Simulation summary

Formula & Space group & measured & Method & Maximum magnetic moment on an individual atom [μB] & Saturation magnetization [T] & Energy of the lowest non-ferromagnetic order relative to the ferromagnetic state [meV per magnetic atom] \\
\hline
Ca2MnSbO6 & P21/m & - & r2SCAN+U & 3.40 & 0.00 & -2 \\
iron oxide (FeO) & C2/c & FeO (Fm-3m): ordered moment = 4.03 μB (for Fe, for the composition Fe₀.₉₉O, at 8 K, by neutron diffraction, on a powder) & hybrid DFT (HSE06) & 3.39 & 0.00 & -54 \\